Calculated properties

Tl₄TeO₅ [P1̄] by hybrid DFT (HSE06) → calculated band gap 2.36 eV
Cs₃Mo₆Se₇ [Amm2] by DFT (r2SCAN) → formation energy -0.83 eV/atom
FeCr2TiO6 [R3] by DFT (r2SCAN) → net magnetic moment 0.40 μB/atom
LaAsO₃ [Pnma] by r²SCAN+rVV10 → net magnetic moment 0.00 μB/atom
Cs₂NiO₂(O₂) [C2/c] by r²SCAN+U → density 4.10 g/cm³, energy above competing phases 29 meV/atom
europium fluorochloride [P4/nmm] by DFT (r2SCAN) → shear modulus 28 GPa, Young's modulus 72 GPa
FeCrO4 [Cmcm] by DFT (r2SCAN) → formation energy -1.77 eV/atom
Li₂HfI₆ [C2] by r²SCAN+rVV10 → volume 34.4 Å³/atom
EuBeF₄ [I4₁/a] by r²SCAN+rVV10 → formation energy -3.88 eV/atom
monoclinic SrBiO₃ by hybrid DFT (HSE06) → calculated least direct gap 2.26 eV, density 7.45 g/cm³, energy above competing phases 11 meV/atom
FeSbO4 [I41md] by r²SCAN+rVV10 → calculated least direct gap 1.51 eV
CsSrRu₄As₄ [P4/mmm] by r²SCAN+rVV10 → formation energy -0.63 eV/atom
Ca₂LuF₇ [Imm2] by hybrid DFT (HSE06) → calculated least direct gap 8.56 eV, density 5.25 g/cm³, energy above competing phases 102 meV/atom
Zr₃O₄Te₂ [P4/nmm] by r²SCAN+rVV10 → shear modulus 47 GPa, Young's modulus 116 GPa
Li₃YSb₂ [P3̄m1] by DFT (r2SCAN) → density 4.58 g/cm³, energy above competing phases -15 meV/atom, cohesive energy 3.30 eV/atom
BaGdMoO4 [Cmcm] by r²SCAN+U → formation energy -2.96 eV/atom
CoVO3 [C2/m] by DFT (r2SCAN) → density 5.22 g/cm³, energy above competing phases 71 meV/atom, cohesive energy 5.58 eV/atom
copper aluminum ditelluride [Pna2₁] by DFT (r2SCAN) → density 5.24 g/cm³, energy above competing phases 8 meV/atom, cohesive energy 3.42 eV/atom; vs measured: CuAlTe2 (chalcopyrite, I-42d): density 5.5 g/cm³
Sc₃NiCuSi [P2₁/m] by DFT (r2SCAN) → density 4.51 g/cm³, energy above competing phases 49 meV/atom, cohesive energy 4.75 eV/atom, states at Fermi level 0.60 per eV per atom
CsLa₂I₅ [I4/mcm] by r²SCAN+rVV10 → net magnetic moment 0.00 μB/atom
CsAg₂As [I4₁/amd] by r²SCAN+rVV10 → density 5.20 g/cm³, energy above competing phases 156 meV/atom, cohesive energy 2.71 eV/atom
BiMnRuO₆ [P312] by DFT (r2SCAN) → largest atomic moment 2.44 μB, magnetisation 0.00 T, lead of parallel spins over the best other order -94 meV per magnetic atom
VNiSn [P6₃/mmc] by DFT (r2SCAN) → bulk modulus 135 GPa
YSeF [I4/m] by DFT (r2SCAN) → volume 22.6 Å³/atom; vs measured: YSeF (Pnma): volume 21.28 Å³/atom (diffraction)